formula, symmetry, experiment, theory, remark, result
Ti4H3, P-4m2, -, r²SCAN, -, theoretical band gap 0.00 eV
ScInSe3, R3m, -, r2SCAN+rVV10, -, modulus of rigidity 19.7 GPa; Young's modulus (Y) 50.1 GPa
Rb6SrS4, "P63mc, #186", -, r²SCAN, -, formation enthalpy -1.42 eV/atom
CeB2S, P4/mmm, -, GGA-PBE, -, volume per atom 16.5 A^3/atom
EuNbO2N, "Pmc21, #26", -, r²SCAN, -, volume per atom 13.1 A^3/atom
K2MgGeS4, "I-42m, #121", -, HSE06, -, theoretical smallest direct gap 4.09 eV
RbLiAu2Te2, "Cmme, #67", -, r2SCAN+rVV10, -, D_calc 6.80 g cm⁻³; energy relative to the most stable decomposition products 24 meV/atom; cohesive energy (E_coh) 3.14 eV/atom
Ruddlesden-Popper Sr2MnO4, -, volume = 12.80 Å³/atom (diffraction), GGA-PBE, -, volume per atom 13.0 A^3/atom
BaV3S6Cl2, P321, -, r2SCAN+rVV10, -, D_calc 3.67 g cm⁻³; energy relative to the most stable decomposition products 100 meV/atom; cohesive energy (E_coh) 4.63 eV/atom
C2/c clinoferrosilite (iron(II) metasilicate), -, -, r2SCAN+U, -, current spin polarization along the optimal direction 0.0 %; max. AM spin splitting 0.00 eV; mean altermagnetic band splitting 0.000 eV
KZnSeF, P4/nmm, -, r2SCAN+rVV10, -, magnetization M 0.00 Bohr magnetons per atom
I2O5 (iodine(V) oxide), "C2, #5", I2O5 (P21/c): density = 5.08 g/cm³, r2SCAN+D4, -, D_calc 5.40 g cm⁻³
Mn(AsF6)F2, "Imm2, #44", -, r2SCAN+U+rVV10, -, magnetization M 0.00 Bohr magnetons per atom
Mn3PdB4, "Pm, #6", -, r²SCAN, -, formation enthalpy -0.28 eV/atom
NaMgBO3, "C2/c, #15", "volume = 10.02 Å³/atom (295 K, diffraction)", GGA-PBE, -, volume per atom 10.3 A^3/atom
CsMgP, P4/nmm, -, GGA-PBE, -, volume per atom 30.5 A^3/atom
FeGeO3Br, "R-3, #148", -, r2SCAN+rVV10, -, formation enthalpy -1.48 eV/atom
NaLi2Sb, "Fm-3m, #225", -, DD-RSH-CAM with spin-orbit coupling, -, theoretical band gap 1.21 eV
FeHfTe, "F-43m, #216", -, GGA-PBE, -, volume per atom 18.6 A^3/atom
WOsSn, "F-43m, #216", -, HSE06, -, theoretical band gap 0.29 eV
Rb6(As2O7)(ClO4)2, "R-3m, #166", -, DD-r2SCANH with spin-orbit coupling, -, theoretical band gap 7.88 eV
LiOH·H2O, "Pm, #6", -, r2SCAN+rVV10, -, theoretical smallest direct gap 5.52 eV
Pr2MgReO6, P21/c, -, r²SCAN, 4f levels left out, theoretical smallest direct gap 1.79 eV
CoFe5O8, "Pmna, #53", -, r2SCAN+U, -, maximum local moment m_max 3.93 μB; magnetisation μ0M 0.55 T; energy advantage of parallel spin alignment over the best alternative arrangement -201 meV per magnetic atom